First-principles data

Formula; Space group; Case; Method; Calculated minimum direct band gap [eV]; expt.
HfSH2; Pmn21; -; GW (G₀W₀@HSE06); 1.030; -
AgCdInSe3; #8; -; HSE12; 1.050; -
NaRhS2; #166; -; r2SCAN+D3(BJ)-ATM; 1.346; -
hexagonal LiO; -; -0.5% strain applied along the [11-20] axis; DD-RSH-CAM; 6.988; unstrained LiO (P63/mmc): optical gap 3.0 eV (powder, 295 K, UV/Vis diffuse reflectance)